Compound, Symmetry, System, Method, Remark, Result, experiment
Ge4SSe2Te, "P4mm, tetragonal", -, LDA, doubtful: the gap is so narrow that the bands may be crossed or inverted, calculated band gap 0.04 eV, -
RuPdSi2, "P4/mmm, tetragonal", -, r2SCAN, -, "density of states within about 0.2 eV of the Fermi level 0.400 states/eV per atom; mean Fermi velocity 5.544 10⁵ m/s; Drude plasma energy (mean over directions) 5.639 eV; Drude plasma energy (in the basal plane) 5.565 eV; Drude plasma energy (along c) 5.784 eV; resistivity times mean free path, ρλ (mean over directions) 11.48 10⁻¹⁶ Ω m²", -
Sc2NiZn, "Cmmm, orthorhombic", -, PBEsol, -, calculated band gap 0.00 eV, -
Li3WO3F3, R3, -, r2SCAN, doubtful, mean electron mass 5.80 m_e, -
orthorhombic SiS2, -, -, PET-OMat-S+D3(BJ) (machine-learned potential), -, volume 23.8 Å³/atom, volume 24.65 Å³/atom (diffraction)
ZrHfSe2Te2, P2/m, on the lattice of ZrTiSe2Te2, LDA, -, calculated band gap 0.00 eV, -
ZrSHCl, "R3m, rhombohedral", -, MACE-MPA-0+D3(BJ) (machine-learned potential), -, volume 17.8 Å³/atom, -
RuAg, Pm-3m, -, HSE06, -, density of states within about 0.2 eV of the Fermi level 1.251 states/eV per atom; mean Fermi velocity 4.334 10⁵ m/s, -
Ge7S3Se4, "R3m, rhombohedral", -, optPBE-vdW, -, hole mass (harmonic mean over directions) 0.187 m_e, -
Ni2PtAg3Bi6, R-3, -0.5% biaxial strain in the (0001) plane, PET-OMAD-S (machine-learned potential), -, lowest optical phonon at the zone centre (negative if imaginary) 47.64 cm⁻¹, -
Ta4Mo3, "P6/mmm, hexagonal", -, HSE06, without LO-TO splitting, top optical phonon 316 cm-1, -
Nb3W2Mo, Amm2, -, SCAN+rVV10, -, density of states within about 0.2 eV of the Fermi level 0.607 states/eV per atom, -